DFT results

DFT-PBEsol run on CrN (#139), +0.5% biaxial strain in the (001) plane (remark: doubtful) finished: density of states within about 0.4 eV of the Fermi level = 0.628 states/eV per atom
DFT-PBE run on zinc-blende AlN, -1.6% biaxial strain in the (001) plane finished: calculated smallest direct gap = 4.074 eV; vs experimental value: AlN (F-43m): smallest direct gap = 5.93 eV (film, spectroscopic ellipsometry)
DFT-PBE run on LaScSi2O7 (C2), -3% biaxial strain in the (001) plane finished: energy relative to the unstrained cell = 15.44 meV/atom, mean in-plane stress, positive in tension = -6.176 GPa
MACE-MPA-0 (machine-learned potential) run on AgNaO6Ta2 (#146), at 2 GPa finished: volume = 12.2 Å³/atom
DFT-PBE run on AsLaSe3 (#11) finished: density = 5.730 g/cm³, mean distance to the nearest neighbour = 2.547 Å, lattice constant a = 5.651 Å, lattice constant b = 6.814 Å, lattice constant c = 7.033 Å, β of the conventional cell = 105.3 °
DFT-PBE run on In2NP (Pmn21) finished: energy of formation = 0.06 eV/atom
PBE+D3 run on Mg3N2O8 (P21/c), +2% uniaxial strain along [001] finished: calculated smallest direct gap = 4.902 eV
DFT-PBE run on Cd3SSeTe (#9) finished: hole mass (harmonic mean over directions) = 0.180 m_e
DFT-PBE run on FeMnPt (#42) finished: longest distance from Fe to its first shell of neighbours = 2.695 Å
DFT-PBE run on ReWSe4 (P-6m2) finished: net moment = 0.05 μB/atom
DFT-PBEsol run on ordered Ta0.5Nb0.5Co3 (#123), at 16 GPa finished: volume = 10.9 Å³/atom
rev-vdW-DF2 run on CuBr2 (P-3m1) (remark: without LO-TO splitting) finished: top optical phonon = 159 cm-1
DFT-PBEsol run on Cs2GaI6Li (#123) finished: density of states within about 0.2 eV of the Fermi level = 0.238 states/eV per atom
HSE06+D4+SOC run on ordered CdSe0.5Te0.5 (#156) finished: calculated smallest direct gap = 0.770 eV
DFT-r2SCAN run on seifertite (O2Si) finished: elastic Debye temperature = 1236 K; vs experimental value: O2Si (amorphous): Debye temperature = 494 K (from elastic constants, calculated from average sound velocity)
DFT-PBE run on Co3Fe (#221) finished: density = 8.688 g/cm³, mean distance to the nearest neighbour = 2.505 Å, lattice constant a = 3.543 Å, mean distance from the Fe site to its 12 nearest neighbours = 2.505 Å